Calculated properties

According to PBE, BiCuH4 (Cmmm, no. 65) (under 4 GPa) has a DOS at EF of 0.200 states/eV per atom.
At the HSE06@PBE level, GaInN2 (P-4m2, no. 115) (uniaxially strained by +4.5% along [001]) shows a computed minimum vertical band gap of 1.187 eV. Experimentally, In0.5Ga0.5N (alloy, wurtzite, P63mc) has a band gap of 1.75 eV (film, 295 K, optical absorption).
According to PBE0, ZnPb3S3Se (Pm, no. 6) has a computed minimum vertical band gap of 2.867 eV.
At the LDA level, cubic SrF2 (Fm-3m) (-1.5% biaxial strain in the (001) plane) shows a mean atomic volume of 15 Å³/atom. Experiment gives unstrained SrF2 (Fm-3m) a volume of 15.54 Å³/atom (diffraction).